Computed values

Co2GeO5 (C2/c) by r2SCAN+U => enthalpy of formation -1.43 eV/atom
LuCr4Si2 (Pnnm) by r²SCAN => enthalpy of formation -0.32 eV/atom
Mg2Ge2O4(O2) (C2) by r²SCAN => enthalpy of formation -1.77 eV/atom [measured: MgGeO3 (phase not stated): formation enthalpy = -1208.3 kJ/mol (298 K)]
ZnInTe (I4/mmm) by r2SCAN+rVV10 => enthalpy of formation -0.10 eV/atom
Mg3NiSb (P2_1/m) by r2SCAN+rVV10 => enthalpy of formation -0.20 eV/atom
BiSi2O4 (P222_1) by r2SCAN+rVV10 => enthalpy of formation -2.57 eV/atom
braunite (Mn7SiO12) by r2SCAN+U => enthalpy of formation -2.23 eV/atom [measured: formation enthalpy = -4261 kJ/mol, or -2.208 eV/atom (braunite, powder, 298.15 K, phase equilibrium with third-law analysis)]
AlGe4 (R-3m) by r²SCAN => enthalpy of formation 0.24 eV/atom
ThCo3 (Cmcm) by r²SCAN => enthalpy of formation 0.06 eV/atom
Co7TaO12 (R3) by r2SCAN+U => enthalpy of formation -1.48 eV/atom
Cu2Al2O5 (Pna21) by r²SCAN => enthalpy of formation -2.07 eV/atom
Sn2C (P-3m1) by r²SCAN => enthalpy of formation 0.10 eV/atom